Simulation summary

According to DFT (r2SCAN), a substitutional As impurity at the Se site (site 1 of 4) in rhombohedral Zn$_{3}$Ga$_{2}$Se$_{6}$ (space group R3) (1 of 18 replaced) has a unit-cell edge length a of 6.841 Å, a c-axis lattice parameter of 19.44 Å, a doped-site bond distance d$_{avg}$, averaged over the 4 nearest neighbours of 2.412 Å and a relative change in volume per atom of -0.376 %.

According to r²SCAN+SOC, the (100) surface of Ba3Pd2Ga2 (space group Immm) (8.7 Å film) (remark: doubtful: it includes the strain energy of another functional's geometry) has a specific surface energy of 0.61 J m-2.

At the DFT (PBEsol) level, the (110) surface plane of tetragonal ordered W$_{0.5}$Mo$_{0.5}$Pt$_{2}$ (space group P4/mmm) (5.8 Å thin film) shows a WF of 5.23 eV.

At the DFT-LDA level, a (001) film of TiPt4 (about 14 Å thick (on the ordered crystal's own axes), with Ir for the outermost Pt) shows an electronic density of states near the Fermi level (within about 0.2 eV) of 0.849 states/eV per atom.

At the DFT (r2SCAN) level, a substitutional Fe impurity at the Co site in trigonal Co$_{2}$AlSi$_{2}$ (space group P$\bar{3}$m1) (1 of 18 replaced) shows an electronic density of states near the Fermi level (within about 0.4 eV) of 0.366 states/eV per atom.

In the lab, bulk In0.5Ga0.5P (alloy, F-43m) shows a band gap of 1.9 eV (295 K). At the DFT (PBEsol) level, the (11$\bar{2}$0) surface plane of trigonal ordered In$_{0.5}$Ga$_{0.5}$P (space group P3m1) (4.0 Å thin film) shows a calculated band gap E$_{g}$ of 1.85 eV.

At the r²SCAN-L level, orthorhombic ordered Ta$_{0.5}$Nb$_{0.5}$Pt$_{2}$ (space group Cmmm) shows an electronic density of states near the Fermi level (within about 0.4 eV) of 0.427 states/eV per atom.

According to hybrid DFT (HSE06), a neutral O vacancy defect (site 3 of 3) in orthorhombic Ba$_{2}$Cu$_{3}$O$_{5}$ (space group Cmmm) (vs. pure elements, 50 atoms/cell) (remark: doubtful: it includes the strain energy of another functional's geometry) has a defect formation enthalpy ΔH$_{f}$ of 1.53 eV.